Calculations on Sb₂SeTe₂ in C2/m, no. 12 (+1% biaxial strain in the (001) plane) with PBEsol yield an average volume per atom of 30.1 Å^3/atom. Experimentally, unstrained Sb2SeTe2 (R-3m) has a volume of 30.32 Å³/atom (302 K, diffraction).
With PBE, we obtain for MgSiSb₂ in R-3m, no. 166 an E_form of 0.12 eV atom⁻¹.
Calculations on Al₃Ag in C2/m, no. 12 (+0.8% biaxial strain in the (001) plane) with PBEsol yield an E(ε) − E(0) of 0.787 meV atom⁻¹ and a mean in-plane stress (negative in compression) of 1.069 GPa.
Calculations on TiS₂ (titanium disulfide) in P-3m1, no. 164 (+2.4% biaxial strain in the (0001) plane) with GFN1-xTB (tight binding) (remark: doubtful: it relaxed to a cell whose proportions differ from the given one's by over 8%; without LO-TO splitting) yield a highest phonon wavenumber at q = 0 (without LO–TO splitting) of 303 cm-1.
With rev-vdW-DF2, we obtain for rock-salt BaO in Fm-3m a density ρ of 6.031 g/cm³, a mean nearest-neighbour distance of 2.764 Å, an a-axis length of 5.527 Å and a mean Ba-site bond distance (CN = 4) of 2.764 Å. Experiment gives it a density of 6.02 g/cm³ (halite type) and a = 5.542 Å (NaCl type).
Calculations on InScAlN₃ in P3m1, no. 156 with GW (G₀W₀@PBE) yield a calculated lowest direct band-gap energy E_dir of 3.243 eV.
With PBEsol, we obtain for Cr3Si-type PtNb₃ (+2% biaxial strain in the (001) plane) a density of states N(E) averaged over approximately E_F ± 0.2 eV of 1.238 states/eV per atom, an E(ε) − E(0) of 18.22 meV atom⁻¹ and a mean in-plane stress (negative in compression) of 8.466 GPa.
Calculations on Sc2Pt8GaSb in R3m (on the lattice of Lu2Pt8GaSb) with PBEsol yield a density of states N(E) averaged over approximately E_F ± 0.4 eV of 0.463 states/eV per atom.
Calculations on a two-dimensional crystal of Al₂SeS with PBE yield an orientationally averaged effective hole mass (harmonic average) of 2.454 mₑ and an average two-dimensional elastic modulus E_2D of 73.69 N/m.
With rev-vdW-DF2, we obtain for MoWS₄ in P-6m2, no. 187 (+1% uniaxial strain along [11-20]) an average volume per atom of 18.0 Å^3/atom.
With PBE, we obtain for Sn₃SrTe₄ in Pm-3m, no. 221 an E_form of -0.64 eV atom⁻¹.
With PET-OMat-S (machine-learned potential), we obtain for AgCu2Co in P-6m2 a lowest zone-centre optic mode frequency (negative when imaginary) of 54.16 cm-1.
With PBE, we obtain for a two-dimensional crystal of HfS₂ (hafnium disulfide) (-2% uniaxial strain along a shortest lattice vector) a mean nearest-neighbour distance of 2.544 Å, a vertical distance between the top and bottom atoms of 2.917 Å, a shortest Hf–neighbor distance in the first coordination shell of 2.544 Å, a longest Hf–X distance (X = first-shell neighbor) of 2.561 Å and an in-plane strain perpendicular to the loading direction of 0.361 %.
Calculations on Ti₂ScKO₆ in P4/mmm, no. 123 with PBE yield a calculated lowest direct band-gap energy E_dir of 1.839 eV.
Calculations on a two-dimensional crystal of ScIn₂SbSe₂Te₄ with HSE06 (remark: doubtful) yield an ionization potential of 5.76 eV.
Calculations on Ni₅PtFe₂ in Pmmm, no. 47 with PBE yield a density of states N(E) averaged over approximately E_F ± 0.2 eV of 0.802 states/eV per atom, a spin polarization near E_F of -56.44 % and a largest local magnetic moment (spin contribution) of 2.985 Bohr magnetons.
With PBEsol, we obtain for MoWO₆ in P2₁, no. 4 (-3% uniaxial strain along [010]) (remark: doubtful) a c-axis length of 7.542 Å, a shortest W–neighbor distance in the first coordination shell of 1.766 Å and a longest W–X distance (X = first-shell neighbor) of 2.153 Å.
Calculations on a sheet of ZrS2 with LDA (remark: without LO-TO splitting) yield a highest phonon wavenumber at q = 0 (without LO–TO splitting) of 350 cm-1.
With r2SCAN, we obtain for Bi₂Sn₂Te₅ in Cm, no. 8 (remark: doubtful: it includes the strain energy of another functional's geometry) an E_form of -0.21 eV atom⁻¹.
With PBE, we obtain for ZnGa in P-6m2, no. 187 (on the lattice of CdZn) (remark: doubtful) an average Fermi velocity of 13.61 10⁵ m/s.
Calculations on Al₂BiLaO₆ in I-42m, no. 121 with r2SCAN+D3(BJ) yield an average volume per atom of 10.7 Å^3/atom.
Calculations on TaRuSr₂O₆ in P4/mmm, no. 123 (+0.75% uniaxial strain along [110]) with LDA yield a density of states N(E) averaged over approximately E_F ± 0.2 eV of 0.359 states/eV per atom, a spin polarization near E_F of -12.36 % and a largest local magnetic moment (spin contribution) of 0.572 Bohr magnetons.
With PBEsol, we obtain for Ti₅NbO₁₂ in C2/m, no. 12 (-0.8% biaxial strain in the (001) plane) a longest O–X distance (X = first-shell neighbor) of 1.993 Å and a strain perpendicular to the (001) plane of 0.566 %.
Calculations on wurtzite cadmium selenide (+1.6% biaxial strain in the (11-20) plane) with PBE yield an average volume per atom of 30.2 Å^3/atom. In the lab, unstrained CdSe (P63mc) shows a volume of 28.05 Å³/atom (diffraction).